## CeMnI6 (space group #162)
r2SCAN+U+rVV10 results
mean atoms-in-molecules (AIM) basin volume for Ce: 20.2 Å3
mean atoms-in-molecules (AIM) basin volume for Mn: 13.5 Å3
mean atoms-in-molecules (AIM) basin volume for I: 48.4 Å3

## RbLi2(IO3)3 (space group #14)
r2SCAN+SOC results
r²SCAN energy gap with spin-orbit interaction: 4.26 eV

## C5H3CoN8NaO2 (space group C2/c)
r2SCAN+rVV10 shifted to the HSE06 gap results
refractive index for 589 nm light polarised parallel to the c-axis: 1.60
refractive index n at 589 nm for polarisation normal to (100): 1.94
real part of the refractive index for E ∥ b at 589 nm: 2.05

## K2MgGeSe4 (space group #121)
r2SCAN+rVV10 results
density of states effective mass for electrons: 0.57 m0
conduction band effective density of states N_c at 300 K: 1.1e+19 cm⁻³
gap to the next-higher conduction band: 2.08 eV
hole effective mass: 1.0 m0
m_dh*: 3.6 m0
valence-band effective DOS at 300 K: 1.7e+20 cm⁻³

## Sr8NiMn2N8 (space group #12)
DFT (r2SCAN) results
elastic tensor component C11: 103 GPa
elastic tensor component C12: 37.5 GPa
elastic tensor component C13: 39.8 GPa
elastic tensor component C22: 148 GPa
elastic tensor component C23: 44.4 GPa
elastic tensor component C33: 115 GPa

## Ca6PS4 (space group #63)
hybrid DFT (HSE06) results
calculated bandgap: 0.19 eV

## Eu2SeI2 (space group R-3m)
r2SCAN+rVV10 results
nearest-neighbour bond length d(Eu–Se): 3.08 Å
nearest-neighbour bond length d(Eu–I): 3.20 Å

## V2Rh3Pt3 (space group #47)
DFT (r2SCAN) results
magnitude of m_s(V) with SOC: 1.15 μB
magnitude of m_s(Rh) with SOC: 0.37 μB
net spin moment with SOC: 1.00 μB per formula unit

## C10H18BrNO4S (space group #4)
r2SCAN+rVV10 results
ΔE(VB1–VB2): 0.00 eV

## CaPdGa2Al4 (space group #123)
DFT (r2SCAN) results
remark: metallic, and in good metals electrons carry most of the heat
B/G: 1.82
longitudinal sound velocity: 5.81 km/s
v_t: 3.27 km/s
average sound speed v_avg: 3.64 km/s
T_Debye: 409 K
κ_ph,min: 0.98 W/m-K

## HgCdTe2 (space group #122)
GW (G0W0 from r2SCAN) results
calculated min. direct gap: 0.73 eV
Z factor at the valence band edge: 0.72
Z factor at the conduction band edge: 0.75
calculated E_gap with SO coupling: 0.48 eV
calculated minimum vertical band gap in the presence of SOC: 0.48 eV

## C4H12N2S2Zn (space group C2/c)
r2SCAN+rVV10 results
magnitude of the Zn quadrupole coupling constant: 13.6 MHz
highest pure quadrupole resonance frequency of zinc: 4.04 MHz
principal component of the electric field gradient at the sulfur site: 20.0 ×10²¹ V/m²
asymmetry parameter of the electric field gradient at S: 0.48
magnitude of the S quadrupole coupling constant: 33.6 MHz
highest pure quadrupole resonance frequency of sulfur: 17.4 MHz

## Y6Mg23Au (space group #225)
DFT (r2SCAN) results
g(E_F): 0.75 per eV per atom

## TaV2Ga (space group #123)
DFT (r2SCAN) results
magnetic moment per atom: 0.00 μB per atom

## Sr2CoAuN (space group P4/mmm)
DFT (r2SCAN) results
average Bader charge of Sr: 1.36 e
average Bader charge of Co: 0.11 e
average Bader charge of Au: -1.29 e
average Bader charge of N: -1.55 e

## Ba2Pt4InSb3 (space group P-4m2)
DFT (r2SCAN) results
wavelength at the reflectance minimum: 740 nm
reflectance at the local minimum of the reflection spectrum: 52 %

## α-Co(dca)2
DFT (r2SCAN) results
B_0: 19 GPa

## Sc3TaO7 (space group Cmcm)
r2SCAN shifted to the HSE06 gap results
refractive index for 589 nm light polarised parallel to the a-axis: 2.19
real part of the refractive index for E ∥ b at 589 nm: 2.18
refractive index for 589 nm light polarised parallel to the c-axis: 2.11

## BaSn2S3 (space group #15)
r2SCAN+rVV10 results
E_f: -1.10 eV atom⁻¹

## Mg3Pd4 (space group R-3)
DFT (r2SCAN) results
Pd 4d electron count per atom (filled states): 9.6
mean energy of the filled palladium 4d states measured from the Fermi level: -3.10 eV

## Cs2KCoF6 (space group #71)
r2SCAN+U results
mean atoms-in-molecules (AIM) basin volume for Cs: 33.4 Å3
mean atoms-in-molecules (AIM) basin volume for K: 17.9 Å3
mean atoms-in-molecules (AIM) basin volume for Co: 7.2 Å3
mean atoms-in-molecules (AIM) basin volume for F: 15.1 Å3

## C12H13N7O3 (space group #2)
r2SCAN+rVV10 results
mean atoms-in-molecules (AIM) basin volume for C: 7.5 Å3
mean atoms-in-molecules (AIM) basin volume for H: 5.1 Å3
mean atoms-in-molecules (AIM) basin volume for O: 17.5 Å3
mean atoms-in-molecules (AIM) basin volume for N: 14.1 Å3

## yttrium dialuminide (space group #194)
DFT (r2SCAN) results
E_f: -0.56 eV atom⁻¹
observed: YAl2 (Fd-3m): formation enthalpy = -160 kJ/mol (give or take 0.026, at 298 K, by high-temperature Calvet calorimetry)

## Ca2YbCu2O4Cl2 (space group #139)
r2SCAN+U results
principal component of the electric field gradient at the chlorine site: -0.65 ×10²¹ V/m²
asymmetry parameter of the electric field gradient at Cl: 0.05
magnitude of the Cl quadrupole coupling constant: 1.29 MHz
highest pure quadrupole resonance frequency of chlorine: 0.643 MHz